{"compound": "AgCl6IrK2", "space_group": "P-3m1", "method": "HSE", "calculated least direct gap [eV]": 3.38}
{"compound": "vanadium monoxide", "space_group": "Cm", "method": "r²SCAN+U", "volume [Å³ per atom]": 10.0, "experimental value": "VO (Fm-3m): volume 8.57 Å³/atom (diffraction)"}
{"compound": "AlHfPd", "space_group": "P63/mmc", "method": "r²SCAN", "volume [Å³ per atom]": 17.0}
{"compound": "Cl2CrCuO", "space_group": "C2/c", "method": "GGA-PBE", "net magnetic moment [μB per atom]": 0.60}
{"compound": "B3Fe5", "space_group": "I4/mcm", "method": "r²SCAN", "formation energy [eV per atom]": -0.24}
{"compound": "NdMnRhGe2", "space_group": "I-4m2", "method": "r²SCAN", "volume [Å³ per atom]": 18.3}
{"compound": "HfNbSi4", "space_group": "P6222", "method": "r²SCAN", "net magnetic moment [μB per atom]": 0.00}
{"compound": "AlC3Ta4 MAX phase", "method": "GGA-PBE", "formation energy [eV per atom]": -0.59}
{"compound": "Tl2CdSe2", "space_group": "Ibam", "method": "r²SCAN+rVV10", "net magnetic moment [μB per atom]": 0.00}
{"compound": "H6LaNaRu", "space_group": "F-43m", "method": "GGA-PBE", "density [g/cm³]": 4.57, "energy above competing phases [meV/atom]": -139, "cohesive energy [eV/atom]": 3.35}
{"compound": "LiNiS2", "space_group": "I-42d", "method": "r²SCAN", "density [g/cm³]": 2.89, "energy above competing phases [meV/atom]": 182, "cohesive energy [eV/atom]": 3.71}
{"compound": "GeSiP2", "space_group": "R3m", "method": "r²SCAN", "net magnetic moment [μB per atom]": 0.00}